Calculated properties

compound	symmetry	system	expt.	functional	remark	result
calcite-type VBO3	R-3c	+0.5% biaxial strain in the (0001) plane	unstrained VBO3 (R-3c): net moment 0.362 μB/atom (from static magnetisation)	SCAN	-	magnetic moment 0.4 Bohr magnetons per atom
SnGeSi2O8	Imm2	-	-	AM05	-	effective mass of electrons 0.31 m_0
W<sub>2</sub>ReO<sub>9</sub>	No. 164	(0001) in-plane biaxial strain of +0.8%	-	PET-MAD-S 1.6 (machine-learned potential)	-	strain energy per atom 1.603 meV per atom; direction-averaged in-plane stress σ<sub>ip</sub> (positive for tension) 2.310 GPa
In<sub>2</sub>Ga<sub>3</sub>AlN<sub>6</sub>	No. 156	-	-	GGA-PBEsol	-	polycrystalline shear wave velocity 3.634 km s⁻¹; Debye temperature derived from elastic moduli 519.8 K
Hf<sub>2</sub>VC<sub>3</sub>	No. 12	-	-	GGA-PBE	-	near-Fermi-level density of states (DOS, window half-width ≈ 0.4 eV) 0.375 states/eV per atom
EuBi<sub>2</sub>O<sub>4</sub>Br	No. 123	biaxially strained by +2.4% in the (001) plane, cell otherwise fixed	-	GGA-PBE	-	mean nearest-neighbour (NN) spacing 2.476 Å; smallest first-neighbour distance of bismuth 2.287 Å; largest Bi–ligand distance in the first coordination shell 2.287 Å
WMo<sub>3</sub>N<sub>4</sub>	No. 186	biaxially strained by +2% in the (0001) plane, cell otherwise fixed	-	GGA-PBEsol	-	calculated energy gap 0.0 eV
In<sub>3</sub>GaP<sub>4</sub>	No. 160	(0001) in-plane biaxial strain of -2.4%	-	GGA-PBEsol	-	a-axis lattice constant 3.982 Å; c lattice constant 40.63 Å; mass per unit volume 4.804 g cm⁻³; mean nearest-neighbour (NN) spacing 2.445 Å; smallest first-neighbour distance of phosphorus 2.347 Å; largest P–ligand distance in the first coordination shell 2.542 Å
LuYZrTa	No. 25	-	-	r²SCAN	-	a-axis lattice constant 3.254 Å; b 5.146 Å; c lattice constant 5.894 Å; mass per unit volume 9.020 g cm⁻³; mean nearest-neighbour (NN) spacing 3.096 Å; smallest first-neighbour distance of yttrium 3.207 Å
Mo<sub>2</sub>S<sub>3</sub>Se	No. 156	-	-	rVV10	-	near-Fermi-level density of states (DOS, window half-width ≈ 0.2 eV) 0.438 states/eV per atom
In<sub>4</sub>Se<sub>3</sub>S	No. 156	-	-	r2SCAN+D4	-	cell volume per atom 29 Å3/atom
W<sub>3</sub>MoSe<sub>8</sub>	No. 25	(010) in-plane biaxial strain of +2%	-	optB88-vdW	-	calculated direct band gap 1.193 eV
BaSrHfTiO<sub>6</sub>	No. 47	-	-	LAK	doubtful	hole effective mass (harmonic mean over directions) 1.371 m_0
Zr3P2S3	P-62m	-1% uniaxial strain along [0001]	-	GGA-PBEsol	-	a-axis lattice constant 7.071 Å; c lattice constant 3.508 Å; mass per unit volume 4.721 g cm⁻³; mean nearest-neighbour (NN) spacing 2.552 Å; smallest first-neighbour distance of zirconium 2.475 Å; largest Zr–ligand distance in the first coordination shell 2.781 Å
Al<sub>4</sub>PAs<sub>3</sub>	No. 121	using the Ga<sub>4</sub>PAs<sub>3</sub> cell parameters	-	GGA-PBE	-	calculated energy gap 1.4 eV
Hf<sub>2</sub>N<sub>2</sub>Se	No. 164	-	-	r²SCAN	-	compression modulus 172 GPa
PtPdGe	No. 119	-	-	PET-OMat-S (machine-learned potential)	-	second-order elastic constant C<sub>44</sub> 44.85 GPa; ν (Hill average) 0.384; longitudinal sound velocity v<sub>l</sub> (polycrystalline) 4.121 km s⁻¹; polycrystalline shear wave velocity 1.787 km s⁻¹; Debye temperature derived from elastic moduli 233.7 K
TaMo<sub>5</sub>	No. 10	-	-	PET-MAD-S 1.6 (machine-learned potential)	-	Hill shear modulus 94.35 GPa; VRH Young's modulus 239.8 GPa
purple gold (AuAl<sub>2</sub>)	-	-	-	MACE-MPA-0 (machine-learned potential)	-	compression modulus 107 GPa
EuCu<sub>3</sub>Al<sub>7</sub>	No. 167	-	-	PBE+U	-	a-axis lattice constant 7.859 Å; c lattice constant 20.92 Å
Ge2HfTiO6	Fm-3m	-	-	r²SCAN	-	effective mass of electrons 0.29 m_0
Co2Ni2GeSi3	Pm	-4.5% biaxial strain in the (100) plane, other dimensions held	-	GFN1-xTB (tight binding)	-	strain energy per atom 43.04 meV per atom; direction-averaged in-plane stress σ<sub>ip</sub> (positive for tension) -13.37 GPa
CaSn<sub>2</sub>CdO<sub>4</sub>	No. 6	-	-	MACE-MPA-0 (machine-learned potential)	-	enthalpy of formation -1.7 eV per atom
Cs<sub>2</sub>AuAsI<sub>6</sub>	No. 123	using the Cs<sub>2</sub>AuSbI<sub>6</sub> cell parameters	-	GGA-PBEsol	doubtful	near-Fermi-level density of states (DOS, window half-width ≈ 0.2 eV) 0.317 states/eV per atom